Computed values

infinite-layer CaCuO2, under uniaxial strain of +1% in the [100] direction by r2SCAN => unit cell dimension c 3.161 Å, theoretical density 4.822 g cm⁻³, mean nearest-neighbor separation 2.057 Å, smallest first-neighbour distance of calcium 2.477 Å, distance from calcium to the furthest atom in its first coordination sphere 2.499 Å, mean transverse normal strain -0.274 % [observed: unstrained CaCuO2 (tetragonal, P4/mmm): a = 3.85, c = 3.16 Å]
Cu2ZnGeTe4 (I-42m) by HSE06 => calculated lowest direct band-gap energy E_dir 0.578 eV
L21 TiCo2Sn by MACE-MPA-0 (machine-learned potential) => mean atomic volume 14 Å³/atom [observed: volume 13.96 Å³/atom (diffraction)]
BaPtZn2Ge (I4mm) by HSE06 => mean atomic volume 21 Å³/atom
La2Co4Ge3As (Amm2) by BLYP => average DOS within approximately ±0.2 eV of the Fermi level 0.734 states/eV per atom, spin polarisation near the Fermi level 21.32 %, maximum site-projected spin moment 0.657 μB
PdTe (R-3m) by PBEsol+DMFT => maximum long-time d-shell magnetic moment in the paramagnetic phase 0.011 μB, largest instantaneous d-electron local moment 0.756 μB, mass enhancement factor 1.022
K4ZnSb2 (R-3m) by vdW-DF2 => B0 12 GPa
Ta4InC2P (P-6m2) by MS-B86bl => formation energy per atom -0.6 eV atom⁻¹
WMo2Se2Te4 (P3m1), ε_biax = +2% in the (0001) plane, all other strains zero by r2SCAN+rVV10 => calculated energy band gap 0.4 eV
CdIn2SnO6 (R-3) by PBEsol => mean atomic volume 13 Å³/atom
Zr4CdGa (I422) by LDA (remark: doubtful: it includes the strain energy of another functional's geometry) => formation energy per atom -0.2 eV atom⁻¹
MgTiCu4 (F-43m) by r2SCAN-L => average DOS within approximately ±0.2 eV of the Fermi level 0.566 states/eV per atom
BaCaAs12 (Pm) by PBEsol => formation energy per atom -0.2 eV atom⁻¹
CrAs2 (C2/m), +4.5% [001] uniaxial strain, lateral dimensions fixed by PET-OMat-S (machine-learned potential) => lowest Γ-point phonon frequency excluding acoustic modes (imaginary reported as negative) 105.1 cm^-1
Na2Cu2ZrSe4 (C2/m) by HSE06 => calculated lowest direct band-gap energy E_dir 0.497 eV, directional harmonic mean hole mass ⟨1/mh*⟩⁻¹ 0.446 m₀
LaTaPO (P4/nmm) by PBEsol => average DOS within approximately ±0.2 eV of the Fermi level 0.409 states/eV per atom